DFT results

MACE-MPA-0+D3(BJ) (machine-learned potential) predicts that a neutral Li interstitial defect (Li_{i}) in trigonal Cd6S5Te (space group P3m1, trigonal) (36-atom cell, from the pure elements) has an energy of formation of -0.91 eV.
SevenNet-l3i5 (machine-learned potential) predicts that trigonal CoAl2 (space group P-3m1, trigonal) has a G_VRH of 33.36 GPa, a Young's modulus (Voigt–Reuss–Hill average) of 92.95 GPa, a C11 of 172.1 GPa, a C12 of 112.2 GPa, a C13 of 122.3 GPa and a C33 of 294.5 GPa.
AM05 gives a two-dimensional structure of HfTiTeSe3 (remark: doubtful) a workfunction of 5.13 eV.
DFT (LDA) gives a substitutional Cl impurity at the S site (ClS) (next to 3 W) in hexagonal ordered W0.5Mo0.5S2 (space group P-6m2, hexagonal) (1 in 16) (remark: doubtful: it includes the strain energy of another functional's geometry) an energy of substitution of 1.35 eV.
optB88-vdW predicts that Cl substituting for O (site 4 of 5) in La2Si2O7 (space group P21/m) (1 in 28) has a net magnetic moment of the simulation cell (spin only) of 1 μ_B and a largest local spin magnetic moment μ_spin of 0.280 μ_B.
DFT-PBE predicts that the (001) face of monoclinic BaLa2ZrO6 (space group P21/c, monoclinic) (9.0 Å film) has an electron affinity (EA) of 1.22 eV.
PBE+D3(BJ) gives a sheet of Mo3S4Se2 (space group Cm) (2 layers) a harmonic average of the effective mass of holes over crystal directions of 1.023 m_0.
DFT-PBEsol gives the (10-10) face of wurtzite aluminium phosphide (6.7 Å film) an electron affinity (EA) of 3.97 eV.
DFT-PBE gives a neutral Li-on-Hg antisite defect (LiHg) (14-fold site) in rhombohedral Li4MgHg2Ge (space group R3m, rhombohedral) (32-atom cell) a N(E) within ~0.4 eV of E_F of 0.261 states/eV per atom.
revTPSS predicts that a substitutional N impurity at the O site (NO) in orthorhombic ZrO2 (zirconium dioxide) (space group Ccce, orthorhombic) (under -3.6% of biaxial strain in the (110) plane, 25% N) has a net magnetic moment of the simulation cell (spin only) of 0.987 μ_B and a largest local spin magnetic moment μ_spin of 0.458 μ_B.
PW91 gives a two-dimensional structure of Mg2Sb2Se3S3 (remark: doubtful: it includes the strain energy of another functional's geometry) a ΔE_mix vs. isostructural 2D MgSbSe3 and 2D MgSbS3 of 0.731 meV atom⁻¹.
r2SCAN+D4 predicts that In2Al4P3As3 (space group Cm) (remark: doubtful: it includes the strain energy of another functional's geometry) has a formation energy from the elements of -0.56 eV/atom.
DFT-PBEsol predicts that the (110) face of Heusler FeCo2Ge (8.0 Å film) has a spin polarization near the Fermi level of -20.92 % and a largest local spin magnetic moment μ_spin of 2.912 μ_B.
DFT-PBE gives the (10-10) face of alpha-gallium(III) nitride (11.2 Å film) an electron affinity (EA) of 4.21 eV. Experimentally, the (10-10) surface of GaN (P63mc) has an electron affinity of 4.06 eV ((10-10) face, scanning tunnelling spectroscopy in vacuum).
revPBE predicts that the (100) face of t-hafnia (7.2 Å film) (remark: doubtful: it includes the strain energy of another functional's geometry) has a γ_surf of 0.78 J m-2.
DFT-PBEsol gives the (110) surface of NiCuSi (space group F-43m) (5.7 Å film) an average nearest-neighbor distance of 2.285 Å, a separation of the film's two opposite outermost atomic planes of 3.910 Å and a minimum interatomic distance of 2.264 Å.